Calculated properties

When Y$_5$Ir$_2$Pb (I4/mcm) is calculated with r2SCAN+rVV10, the density is 8.46 g/cm³ and the cohesive energy is 5.76 eV/atom. When SrHg$_2$ (P6/mmm) is calculated with DFT (r2SCAN), the volume is 28.6 Å³/atom. As measured, SrHg2 (P6/mmm) has a volume of 27.13 Å³/atom (diffraction). We ran DFT (r2SCAN) on KAgF4 (I4/mcm) and found that its formation energy is -1.93 eV/atom. We ran DFT-PBEsol on Ti$_4$AlSiC$_2$ (P-6m2) and found that its volume is 13.1 Å³/atom. We ran DFT (r2SCAN) on Ca2PdTiO6 (P21/c) and found that its electronic permittivity is 8.79, its lowest optical vibration at Γ is 42 cm⁻¹, its highest vibration at Γ, with the longitudinal shift is 777 cm⁻¹ and its mean frequency of the polar vibrations is 45 cm⁻¹. When Hg$_6$TaTe$_4$F$_9$ (R3) is calculated with DFT (r2SCAN), the density is 5.51 g/cm³, the energy above competing phases is 5 meV/atom and the cohesive energy is 3.07 eV/atom. We ran hybrid DFT (HSE06) on o-lithium borohydride and found that its calculated least direct gap is 8.20 eV. We ran r2SCAN+rVV10 with independent particles and HSE06's gap, where absorption reaches 1 per μm on InTe (P-3m1) and found that its photon energy at which absorption reaches 1 per μm is 1.04 eV.